SnPb$_3$Ge$_4$Si$_4$ (P1) by PBEsol -> polycrystalline longitudinal sound velocity 4.017 km s⁻¹, polycrystalline shear wave velocity 2.260 km s⁻¹, Debye temperature from elastic constants 251.3 K
Ba$_2$LaNdN$_2$ (P4mm) by PBEsol -> average DOS within approximately ±0.4 eV of the Fermi level 1.541 states/eV per atom, spin polarisation near the Fermi level 55.21 %, maximum spin magnetic moment on a single atom 2.733 μB
YRu$_2$B$_2$ (I4/mmm) by SevenNet-l3i5 (machine-learned potential) (remark: without LO-TO splitting) -> highest Γ-point phonon frequency 472 1/cm
Ag3VTe4 (P-43m) by r2SCAN -> harmonic average of the effective mass of holes over crystal directions 0.463 m0, Voigt–Reuss–Hill shear modulus 8.43 GPa, Young's modulus (Voigt–Reuss–Hill average) 22.22 GPa, single-crystal elastic constant C11 35.65 GPa, single-crystal elastic constant C12 12.56 GPa
TiS$_2$ (P4$_2$/mnm), at 4 GPa by PET-MAD-S 1.6 (machine-learned potential) -> minimum optical phonon frequency ω$_{min}$ at the Γ point (imaginary modes negative) -36.60 1/cm
HfNb$_2$ (Cmmm) by PBEsol -> Debye temperature from elastic constants 261.4 K
Ti$_3$Cu (P4/mmm) by LDA -> average DOS within approximately ±0.2 eV of the Fermi level 0.933 states/eV per atom, avg. Fermi velocity v$_F$ 2.113 10⁵ m/s
2-MnP$_4$, +2% biaxial strain in the (010) plane by HSE06 -> cell parameter a 5.172 Å, lattice constant b 5.770 Å, c 5.930 Å, mass density 4.025 g/cm³, ⟨d$_{NN}$⟩ 2.216 Å, shortest P nearest-neighbour distance 2.200 Å; vs observed: MnP4 (P-1): a = 5.861, b = 5.104, c = 5.836 Å (diffraction, on the paper's own axes); unstrained MnP4 (triclinic 2-layer (2L), P-1): density 4.065 g/cm³ (298 K, X-ray density)
Cu1 K4 Rb1 Sb2 (R-3m) by PBEsol+D4+SOC -> bulk modulus B 18 GPa
TiNbNi$_2$Zn$_2$ (P$\bar{3}$m1) by rVV10 -> average DOS within approximately ±0.2 eV of the Fermi level 0.493 states/eV per atom
Ba$_2$HfO$_4$ (I4/mmm), on the lattice of Ba2GeO4 by HSE06+BSE -> index of refraction at 589 nm (excitons included) 2.106
Hg3SeTe2 (Imm2) by PBEsol -> cell volume per atom 32.5 Å³/atom
BaCaZnBiAs (Cmc2$_1$) by PBEsol -> computed E$_g$ 0.00 eV
NaLaSSe (R3m) by r2SCAN -> mass density 4.189 g/cm³, ⟨d$_{NN}$⟩ 2.966 Å, cell parameter a 4.297 Å, c 20.30 Å, average Na-site bond length (6 nearest neighbors) 3.049 Å
Cu$_2$HgO$_3$ (R$\bar{3}$m) by r²SCAN+D3(BJ)-ATM -> average DOS within approximately ±0.2 eV of the Fermi level 0.661 states/eV per atom
Na3As-type Na$_3$P by HSE06 -> computed E$_g$ 1.10 eV
AgCuGa$_2$S$_2$Te$_2$ (C2) by PET-OMAD-S+D3(BJ) (machine-learned potential) -> heat of formation -0.33 eV atom⁻¹
V$_8$Pd (I4/mmm), at 4.5 GPa by HISS -> computed E$_g$ 0.00 eV
MgZrCuAg (F-43m) by r²SCAN+SOC -> average DOS within approximately ±0.2 eV of the Fermi level 0.455 states/eV per atom, avg. Fermi velocity v$_F$ 5.027 10⁵ m/s
Cs4AuAgAs2 (C2/m) by PET-MAD-S 1.6 (machine-learned potential) -> Voigt–Reuss–Hill shear modulus 7.71 GPa, Young's modulus (Voigt–Reuss–Hill average) 20.18 GPa, Poisson's ratio (Hill) 0.308, polycrystalline longitudinal sound velocity 2.234 km s⁻¹, polycrystalline shear wave velocity 1.177 km s⁻¹, Debye temperature from elastic constants 117.8 K
BaSrGa$_2$ (P4/mmm) by PBEsol -> heat of formation -0.34 eV atom⁻¹
Ba$_2$AlNbO$_6$ (Fm$\bar{3}$m) by HSE06 -> computed minimum direct band gap 4.620 eV
Na$_2$InGaSe$_4$ (I$\bar{4}$) by HSE06 -> cell volume per atom 28.8 Å³/atom
AgSe$_2$O$_5$ (C2/c) by r²SCAN+D3(BJ) -> cell volume per atom 15.1 Å³/atom